Calculated properties

[r2SCAN with independent particles and r2SCANh's gap, where absorption reaches 1 per μm] Cu2HgSiSeS3 in Cm, monoclinic, gap: own, wavelength: 589, thickness: 500: absorption onset (α = 1 μm⁻¹) = 1.32 eV
[r2SCAN] ScGa(BO3)2 in R-3: heat of formation = -2.81 eV per atom
[r2SCAN, from the optical spectrum] Bi3MgO6 in R-3: ωp,intra = 0.85 eV
[r2SCAN] Ca2NiAl4Ge2 in I4/mmm, (001) surface, no spin: work function Φ = 2.17 eV
[r2SCAN+rVV10] Ag2TeS3 in Cc, monoclinic: highest AO figure of merit for longitudinal acoustic waves = 1700.03 10⁻¹⁵ s³/kg, maximum Brillouin figure of merit n⁷p²/(ρv) = 25437.1 10⁻⁹ m² s/kg, pressure coefficient of the mean refractive index = 179.32 10⁻³ per GPa, largest stress-optical coefficient = 95.3 per TPa
[HSE06] double perovskite Ca2ScSbO6: calculated Eg^dir = 5.98 eV, calculated energy gap including spin-orbit interaction = 5.79 eV
[PBEsol] orthorhombic indium(II) sulfide, temperature: 300: PBEsol phonon thermal conductivity in the c direction at room temperature from the Boltzmann transport equation = 6.38 W m⁻¹ K⁻¹
[r2SCAN+rVV10] Pb9(ClO4)2F16 in R-3, rhombohedral: volumetric mass density = 6.90 g/cm³, E_hull (compound itself excluded from the hull) = 43 meV atom⁻¹, crystal binding energy relative to isolated atoms = 3.82 eV per atom
[r2SCAN] Ba2IrO3 in Immm, orthorhombic: magnetic moment = 0.00 μB per atom
[perturbation theory (r2SCAN)] MgBeSe2 in I-42d: ε_inf specified in the AMSET settings = 4.9
[r2SCAN+U] Ca2VO3 in P-3m1: magnetic moment = 0.00 μB per atom
[r2SCAN+rVV10] Mg2InSbN4 in Pmn21, orthorhombic: magnetic moment = 0.00 μB per atom
[r2SCAN] Pd3SnH in Pm-3m, cubic: volumetric mass density = 10.89 g/cm³, E_hull (compound itself excluded from the hull) = 31 meV atom⁻¹, crystal binding energy relative to isolated atoms = 3.94 eV per atom, density of states at the Fermi energy = 0.56 per eV per atom
[a thermal average over PBEsol's bands (fitted to HSE06's)] wurtzite ZnS in P63mc: conduction-band conductivity mass m*σ based on HSE06 band energies = 0.208 m_0
[Meep, on r2SCAN] Fe2CoAl in P4/nmm: WGP extinction ratio at 365 nm = 27.7 dB, wire-grid transmittance T at λ = 365 nm = 67 %
[HSE06] orthorhombic barium silicide: a-axis lattice thermal conductivity at room temperature (BTE, HSE06) = 1.17 W m⁻¹ K⁻¹, lattice thermal conductivity along the b axis at room temperature from the Boltzmann transport equation with HSE06 = 1.48 W m⁻¹ K⁻¹, HSE06 κph(300 K) along the crystallographic c axis from the Peierls–Boltzmann equation = 1.32 W m⁻¹ K⁻¹, phonon mean-free-path at a normalised accumulated thermal conductivity of 0.5 at room temperature (Peierls–Boltzmann equation, HSE06) = 31.4 nm, average lattice thermal conductivity without isotope scattering at room temperature from the Boltzmann transport equation using HSE06 = 1.33 W m⁻¹ K⁻¹, HSE06-BTE ratio of four-phonon to total scattering for heat-conducting modes at room temperature = 5.6 % [measured: thermal conductivity = 1.6 W/(m K) (polycrystal, 295 K), thermal conductivity = 1.55 W/(m K) (293 K)]
[r2SCAN] MoRu7 in P-6m2, hexagonal: relative spread of the superconducting gap over the Fermi surface (r2SCAN, with any SOC correction) = 45 %, defect-free London length λL calculated with r2SCAN, including the spin-orbit correction if any = 40 nm, clean-limit coherence length (r2SCAN, with any SOC correction) = 170 nm, λ⟨ω²⟩ (r2SCAN, with any SOC correction) = 309 meV², ω_log (r2SCAN, with any SOC correction) = 23.0 meV, pair-breaking current density in the absence of defects = 38 MA/cm²
[r2SCAN, harmonic] Er3O4Cl in Cmcm, orthorhombic: lowest optical phonon frequency ω_opt(Γ) in r2SCAN (< 0 if imaginary) = 44 cm^-1, r2SCAN wavenumber of the highest optical mode at Γ excluding the non-analytical term = 635 cm^-1, lowest cell-doubling phonon frequency (r2SCAN, negative if imaginary) = 16 cm^-1, r2SCAN imaginary soft-mode frequency (most negative value, 0 if none) = 0 cm^-1, r²SCAN maximum phonon frequency ω_max = 687 cm^-1, average phonon frequency ⟨ω⟩ calculated with r2SCAN = 291 cm^-1
[an independent-particle absorption spectrum (r2SCAN, shifted to HSE06's gap)] Cu2MgGeTe3S in Cm, monoclinic: calculated absorption onset offset E_onset − Eg = 0.18 eV, double refraction for 589 nm light = 0.639, refractive index at 589 nm = 3.29
[r2SCAN] Sr2RuNbO6 in I4/m, tetragonal: absolute reflectance anisotropy between polarizations at 633 nm = 2 points, average interband ε2 from 800 to 2500 nm = 0.1, mean absorption cross section per unit volume of a small sphere in water at wavelengths from 700 to 1350 nm = 0.84 μm² per μm³, mean absorption cross section per unit volume of a small sphere in water at wavelengths from 400 to 700 nm = 11.1 μm² per μm³
[r2SCAN] RbNa3Hg4 in Pmma, orthorhombic, (111) slab: E_surf = 0.31 J/m2
[Boltzmann equation in r2SCAN] calcium scandium oxide (CaSc2O4) in Pnma, orthorhombic: fractional contribution of intermode tunnelling to κph at room temperature from the phonon Boltzmann equation in r2SCAN = 9.73 %, κph anisotropy ratio (max/min, 300 K, r2SCAN-BTE) = 2.41, 300 K lattice thermal conductivity (LTC) in the lowest-κ direction from r2SCAN Boltzmann transport calculations = 4.74 W m⁻¹ K⁻¹, mean phonon Γ/ω (r2SCAN, 300 K) = 1.8 %, directionally averaged lattice thermal conductivity κL at room temperature from the r2SCAN phonon BTE = 7.01 W m⁻¹ K⁻¹
[r2SCAN] Na4GaAl2Si3O12I in Cc, monoclinic, (11-1) slab (remark: perhaps lowered by a distortion): E_surf = 1.01 J/m2
[r2SCAN, with independent particles] ScNiB4 in Pbam: film k at 365 nm = 2.11, real part of the film's complex refractive index at 365 nm = 2.90